The point defect As_{Ge} (site 2 of 2) in GeSi6 (Cm, No. 8) (on 1 of 6 sublattice sites) was studied in r²SCAN, where its lattice constant a equals 6.703 Å, its lattice constant b equals 3.863 Å, its lattice constant c equals 22.17 Å, its mean distance from the doped site to its 4 nearest neighbours equals 2.420 Å and its change in volume per atom equals -0.221 %. NbSeTe (Cm, No. 8) was studied in PBE+D3(BJ), where its lattice constant a equals 14.29 Å, its lattice constant b equals 3.497 Å and its lattice constant c equals 8.859 Å. In the lab, MoTe2 (P21/m) shows a = 6.32, b = 3.469, c = 13.86 Å (1T' monoclinic, single crystal, 300 K, single-crystal X-ray diffraction, on the paper's own axes) and a density of 7.67 g/cm³ (β, monoclinic). MoTe2 (P2_1/m, No. 11) was studied in PBE+D3(BJ), where its lattice constant a equals 6.337 Å, its lattice constant b equals 3.469 Å, its lattice constant c equals 13.27 Å, its density equals 8.018 g/cm³, its mean distance to the nearest neighbour equals 2.729 Å and its β of the conventional cell equals 94.05 °. RbKRhF6 (F-43m) was studied in PBEsol, where its lattice constant a equals 8.392 Å.